Computed values

PBEsol predicts that ZnAl2N (Cmcm, No. 63) has a calculated band gap of 0.0 eV.

BLYP gives NbZr2Sb (P4/mmm, No. 123) a calculated band gap of 0.0 eV.

optB88-vdW predicts that CrTiP (P-62m, No. 189) (+1.6% biaxial strain parallel to (0001)) has an electronic density of states near the Fermi level (within about 0.2 eV) of 0.544 states/eV per atom.

When PuO2 (Fm-3m) is measured, the volume is 13.09 Å³/atom (diffraction). r2SCAN predicts that PuO2 (I41/amd) has an atomic volume of 17 A^3/atom.

MS-PBEl predicts that TaCo3Si5 (Imm2) has a calculated band gap of 0.0 eV.

r2SCAN predicts that ZrLiNaF6 (P312, No. 149) (same cell size and shape as NaLiTiF6) (remark: doubtful) has an effective mass of electrons of 5.28 mₑ.

PET-OMAD-S (machine-learned potential) gives Cd2Sn5Se3Te4 (Imm2, No. 44) (remark: without LO-TO splitting) an ω_max(Γ) of 137 cm⁻¹.

HSE06+D3 gives alpha-oxygen (+1% uniaxial strain parallel to [010]) a calculated band gap of 4.3 eV.

PET-OMAD-S (machine-learned potential) predicts that GeSc2S4 (F222) has an atomic volume of 20 A^3/atom.

r2SCAN0 predicts that CdBeGe2As4 (I-42m, No. 121) has an atomic volume of 22 A^3/atom.

MS0 gives Bi2Zn4CsAs (P4/mmm, No. 123) an atomic volume of 27 A^3/atom.

r2SCAN predicts that BaBF5 (Pmn21) (+0.5% biaxial strain in the (001) plane) has an effective mass of electrons of 0.59 mₑ.